Compound  Space group  System  Method  Remark  Result  measured
Ni$_3$PtCo$_2$Fe$_6$  Pm, No. 6  -  PBEsol  -  density of states within about 0.4 eV of the Fermi level 0.968 states/eV per atom; spin polarisation near the Fermi level -43.18 %; largest spin moment on one atom 2.708 μB  -
Ga$_2$Ba  P4/nmm, No. 129  -  PBE  -  volume 29.2 Å³/atom  -
CdZnO2  P3m1  at 20 GPa  AM05  without LO-TO splitting  highest zone-center phonon 667 cm-1  -
VHf$_2$Sc  Pmm2, No. 25  -  r2SCAN  -  magnetic moment 0.42 μB/atom  -
Bi2MgSnO6  P4/mmm  -  MACE-MPA-0 (machine-learned potential)  -  formation energy -1.56 eV/atom  -
ZB gallium arsenide  -  -2% biaxial strain in the (110) plane  PBE+D3  without LO-TO splitting  highest zone-center phonon 274 cm-1  unstrained GaAs (F-43m): highest zone-centre phonon = 267.5 cm⁻¹ (zone-centre TO phonon)
zinc silicon nitride  R3m, No. 160  -  PBEsol  -  calculated smallest direct gap 0.684 eV  -
ordered Ga$_{1.5}$Al$_{0.5}$O$_3$  Cm, No. 8  -  r²SCAN+D3(BJ)-ATM  doubtful: it includes the strain energy of another functional's geometry  formation energy -2.42 eV/atom  -
Ir$_5$B$_4$  P6$_3$/mmc, No. 194  +3% biaxial strain in the (0001) plane  WC  -  calculated band gap 0.00 eV  -
Hf$_2$CaSnO$_6$  Pmm2, No. 25  at 6 GPa  PBEsol  -  lattice constant a 3.999 Å; lattice constant b 5.709 Å; lattice constant c 5.812 Å; density 7.657 g/cm³; mean distance to the nearest neighbour 2.042 Å; mean distance from the Sn site to its 12 nearest neighbours 2.888 Å  -
ordered ZnS$_{0.25}$Se$_{0.25}$Te$_{0.5}$  P3m1, No. 156  -  PBE  -  hole mass (harmonic mean over directions) 0.245 m_e  -
InBNP  Pmm2, No. 25  -  vdW-DF-C09  -  density of states within about 0.2 eV of the Fermi level 0.299 states/eV per atom  -
B2 nickel monoaluminide  -  -  rev-vdW-DF2  -  density of states within about 0.2 eV of the Fermi level 0.413 states/eV per atom; mean Fermi velocity 7.433 10⁵ m/s; shear modulus (Hill average) 73.08 GPa; Young's modulus (Hill average) 190.8 GPa; elastic constant C11 210.5 GPa; elastic constant C12 140.3 GPa  shear modulus = 76 GPa, Young's modulus = 195 GPa (single crystal, scanning acoustic microscopy and depth-sensing indentation), C11 = 212 GPa (B2, single crystal, 298 K), C12 = 137 GPa
cobalt orthosilicate  Fd$\bar{3}$m, No. 227  at 4 GPa  PET-OMat-S (machine-learned potential)  -  volume 9.6 Å³/atom  Co2SiO4 (Pnma) at ambient pressure: volume = 10.56 Å³/atom (300 K, diffraction)
MgCa  Pm$\bar{3}$m, No. 221  -  PBE  -  volume 31.2 Å³/atom  -
Si$_2$CGe  R3m, No. 160  +1% biaxial strain in the (0001) plane, other dimensions held  GFN1-xTB (tight binding)  -  calculated band gap 0.00 eV  -
Cs2LiInCl6  R-3m  -  r2SCAN  -  hole mass (harmonic mean over directions) 1.718 m_e  -
cesium silver bismuth bromide double perovskite  -  -2.4% biaxial strain in the (001) plane, other dimensions held  PBEsol  -  calculated smallest direct gap 2.197 eV  Cs2AgBiBr6 (Fm-3m): smallest direct gap = 2.5 eV (film, optical absorption)
L10 titanium aluminide  -  at 6 GPa  PBEsol  -  density of states within about 0.2 eV of the Fermi level 0.882 states/eV per atom; mean Fermi velocity 3.763 10⁵ m/s  -
ordered Hf$_{0.6}$Zr$_{0.4}$Se$_2$  P$\bar{3}$m1, No. 164  +1% biaxial strain in the (0001) plane  PBE+D3(BJ)  -  lattice constant a 3.765 Å; lattice constant c 30.20 Å; density 6.752 g/cm³; mean distance to the nearest neighbour 2.684 Å; shortest distance from Se to its first shell of neighbours 2.679 Å; longest distance from Se to its first shell of neighbours 2.690 Å  -
YAl3O6  C2/m  -3.6% biaxial strain in the (001) plane, other dimensions held  GLLB-SC  doubtful  hole mass (harmonic mean over directions) 1.584 m_e  -
Zn$_2$CdSe$_3$  P3m1, No. 156  -  PBEsol  -  elastic constant C33 108.7 GPa; elastic constant C44 19.35 GPa; Poisson's ratio (Hill average) 0.333; longitudinal speed of sound in a polycrystal 4.041 km/s; transverse speed of sound in a polycrystal 2.023 km/s; elastic Debye temperature 233.7 K  -
zinc chromite  I4$_1$/amd, No. 141  +0.75% biaxial strain in the (001) plane  LDA  -  electron effective mass 0.87 m_e  -
mercury telluride  P6$_3$/mmc, No. 194  -  PBEsol  doubtful: it relaxed to a cell whose proportions differ from the given one's by over 8%  formation energy -0.02 eV/atom  HgTe (F-43m): formation enthalpy = -0.165 eV/atom (298 K)
zinc-blende indium phosphide  F$\bar{4}$3m, No. 216  +2% biaxial strain in the (001) plane  SCAN  -  calculated band gap 0.75 eV  unstrained InP (F-43m): band gap = 1.42 eV
SnCoAg$_2$  Pm, No. 6  no spin  r²SCAN+rVV10  -  calculated band gap 0.00 eV  -
Ni$_4$Co$_8$As$_4$P  I4/m, No. 87  -  PBE  -  volume 11.7 Å³/atom  -
VOSe  Cmmm  -3.6% uniaxial strain along [100]  PBE  -  magnetic moment 0.35 μB/atom  -
MgZnO2  Pmc21  -  HSE06@PBE  -  calculated smallest direct gap 3.731 eV  MgZnO2 (alloy, P63mc): band gap = 4.5 eV (film)
ordered Zr$_{0.5}$Ti$_{0.5}$N  R$\bar{3}$m, No. 166  -  SevenNet-0 (machine-learned potential)  -  volume 11.0 Å³/atom  -
Rh2O3(II)-type indium(III) oxide  -  -2.4% uniaxial strain along [001]  PBEsol  -  volume 12.3 Å³/atom  unstrained In2O3 (R-3c): volume = 12.61 Å³/atom (diffraction)
Cu$_2$NiCo  R$\bar{3}$m, No. 166  -  MACE-MPA-0 (machine-learned potential)  -  elastic constant C44 59.57 GPa; Poisson's ratio (Hill average) 0.304; longitudinal speed of sound in a polycrystal 5.436 km/s; transverse speed of sound in a polycrystal 2.886 km/s; elastic Debye temperature 427.1 K  -